WIn2SrTe6 (P1); r2SCAN; enthalpy of formation -0.63 eV/atom
inverse spinel Fe3O4; HSE06; calculated E_g (direct) 0.96 eV; calculated density 5.16 g/cm³; energy above the convex hull of competing phases 7 meV atom⁻¹ [expt.: density = 5.18 g/cm³ (298 K)]
AlNaTe2 (I-42d); r²SCAN+rVV10; magnetic moment per atom 0.00 μB/atom
MgCoS2 (I-42d); r²SCAN+rVV10; largest atomic magnetic moment 2.28 μB; μ_0M 0.00 T; magnetic energy difference ΔE = E_other − E_FM (lowest-energy other order) -92 meV per magnetic atom
Ba4KB3N6 (Im-3m); r2SCAN; calculated band-gap energy 2.48 eV
Cs3AgI2 (P-3m1); r2SCAN; calculated density 4.40 g/cm³; energy above the convex hull of competing phases 50 meV atom⁻¹; atomisation energy per atom 2.38 eV/atom
Sc3TmO6 (I2_12_12_1); r2SCAN; volume 12.4 A^3/atom
Bi2Be3P4 (P-3m1); r²SCAN+rVV10; calculated band-gap energy 0.00 eV
GaLiI4 (P2_1/c), (10-2) face; r²SCAN+rVV10; γ_surf 0.15 J m-2
VB2O4 (P2_1); r²SCAN+U; largest atomic magnetic moment 2.23 μB; μ_0M 0.00 T; magnetic energy difference ΔE = E_other − E_FM (lowest-energy other order) -15.3 meV per magnetic atom
SnGa2ZnN4 (Pc); r2SCAN; volume 12.4 A^3/atom
BiPtIr2O6 (Cmmm); r2SCAN; magnetic moment per atom 0.00 μB/atom
Ta2ON2 (Pnma); r2SCAN; calculated density 13.48 g/cm³; energy above the convex hull of competing phases 66 meV atom⁻¹; atomisation energy per atom 7.45 eV/atom
MoZr3N5 (P-1); r2SCAN; calculated density 6.96 g/cm³; energy above the convex hull of competing phases 28 meV atom⁻¹; atomisation energy per atom 6.69 eV/atom; DOS at the Fermi level 0.06 per eV per atom
orpiment (As2S3) (P21/c); diffusion Monte Carlo on cohesion (with LDA's fixed nodes, against r²SCAN+rVV10); ΔE_coh (DMC − DFT) -0.16 eV/atom
ε-NbN (P6_3/mmc); r2SCAN; shear elastic modulus 76 GPa [expt.: NbN (hexagonal epsilon-NbN, P63/mmc): shear modulus = 200.5 GPa (ceramic, 300 K, ultrasonic interferometry)]
Nb2RuO5 (P-1); r2SCAN; enthalpy of formation -2.40 eV/atom
DyK3F6 (Fm-3m); r2SCAN; calculated density 3.28 g/cm³; energy above the convex hull of competing phases 108 meV atom⁻¹
SnIn2ZnO6 (Pcca); r²SCAN+rVV10; calculated density 6.89 g/cm³; energy above the convex hull of competing phases 27 meV atom⁻¹; atomisation energy per atom 4.60 eV/atom
GaZnMn2 (I4/mmm), (100) face; r2SCAN; γ_surf 1.39 J m-2
CuBiO3 (Fd-3m); r²SCAN+U; largest atomic magnetic moment 0.67 μB; μ_0M 0.00 T; unsigned degree of spin polarisation at E_F 0.00 %; magnetic energy difference ΔE = E_other − E_FM (lowest-energy other order) -46 meV per magnetic atom
Rb4CuPdS4 (C2/m); r²SCAN+rVV10 (remark: the magnetic order is undecided); largest atomic magnetic moment 0.37 μB; μ_0M 0.04 T; magnetic energy difference ΔE = E_other − E_FM (lowest-energy other order) 0.0 meV per magnetic atom
YLaO3 (Cm); r2SCAN; magnetic moment per atom 0.00 μB/atom
Bi2NiS4 (C2/m); r²SCAN+rVV10; calculated density 6.48 g/cm³; atomisation energy per atom 3.62 eV/atom